Calculated properties

DFT-LDA run on Sn (I4/mmm) (remark: doubtful) finished: stiffness matrix element C44 = 19.79 GPa, isotropic Poisson ratio (VRH) = 0.310, calculated Vickers hardness (empirical relation) = 2.782 GPa, isotropic aggregate VP = 3.471 km s⁻¹, isotropic aggregate VS = 1.822 km s⁻¹, θD from elastic constants = 184.6 K [measured: Sn (I41/amd): Vickers hardness 5 kgf/mm² (typical value), longitudinal speed of sound 3.32 km/s (298 K), transverse speed of sound 1600 m/s (polycrystal); Sn (tetragonal, I41/amd): Poisson's ratio 0.33 (298 K), Debye temperature 195 K (approximate)]
EAM (force field) run on Cu₃AuMg₂ (R3̄m) finished: stiffness matrix element C44 = 33.20 GPa
PET-OMat-S (machine-learned potential) run on Al₈Ni₄Y (I4/mmm) finished: stiffness matrix element C44 = 66.00 GPa, isotropic Poisson ratio (VRH) = 0.223, isotropic aggregate VP = 6.857 km s⁻¹, isotropic aggregate VS = 4.092 km s⁻¹, θD from elastic constants = 554.1 K
PET-OMat-S (machine-learned potential) run on Ga2AlPSb2 (P3m1) finished: stiffness matrix element C44 = 27.49 GPa
GGA-PBEsol run on Mg3Sb2 (P-3m1) finished: stiffness matrix element C44 = 17.55 GPa, isotropic Poisson ratio (VRH) = 0.311, isotropic aggregate VP = 4.190 km s⁻¹, isotropic aggregate VS = 2.196 km s⁻¹, θD from elastic constants = 246.1 K [measured: longitudinal speed of sound 3.79 km/s, transverse speed of sound 1.984 km/s (polycrystal, resonant ultrasound spectroscopy), Debye temperature 241 K (single crystal, calorimetric, T^3 term of low-temperature heat capacity)]
GGA-PBEsol run on CrBaO₃ (Pm3̄m), lattice fixed to that of BaMoO₃ finished: stiffness matrix element C44 = 108.8 GPa, maximum site-projected spin moment = 1.952 Bohr magnetons, isotropic Poisson ratio (VRH) = 0.292
PET-MAD-S 1.6 (machine-learned potential) run on HgAlGaSe4 (I-4) finished: stiffness matrix element C44 = 30.70 GPa, isotropic Poisson ratio (VRH) = 0.259, isotropic aggregate VP = 3.423 km s⁻¹, isotropic aggregate VS = 1.952 km s⁻¹, θD from elastic constants = 217.5 K
MACE-MPA-0 (machine-learned potential) run on hafnium germanate (HfGeO₄) (R3̄m) finished: stiffness matrix element C44 = 179.9 GPa, isotropic Poisson ratio (VRH) = 0.338, isotropic aggregate VP = 6.138 km s⁻¹, isotropic aggregate VS = 3.039 km s⁻¹, θD from elastic constants = 469.7 K
GGA-PBE run on NbTa (Pm3̄m), under 4 GPa finished: stiffness matrix element C44 = 51.98 GPa, isotropic Poisson ratio (VRH) = 0.374, isotropic aggregate VP = 4.631 km s⁻¹, isotropic aggregate VS = 2.079 km s⁻¹, θD from elastic constants = 267.3 K [measured: NbTa (alloy, Im-3m) at ambient pressure: Debye temperature 260 K (calorimetric, low-temperature specific heat)]
MACE-MPA-0 (machine-learned potential) run on TaZrCN (P4/mmm) finished: stiffness matrix element C44 = 146.3 GPa, isotropic Poisson ratio (VRH) = 0.274, isotropic aggregate VP = 7.177 km s⁻¹, isotropic aggregate VS = 4.004 km s⁻¹, θD from elastic constants = 585.9 K
MACE-MPA-0 (machine-learned potential) run on MoRe2O9 (P4/mmm) finished: stiffness matrix element C44 = 59.34 GPa, isotropic Poisson ratio (VRH) = 0.272, isotropic aggregate VP = 7.621 km s⁻¹, isotropic aggregate VS = 4.264 km s⁻¹, θD from elastic constants = 588.5 K
SevenNet-l3i5 (machine-learned potential) run on Al₂NiTi (P3m1) finished: stiffness matrix element C44 = 45.41 GPa, isotropic Poisson ratio (VRH) = 0.407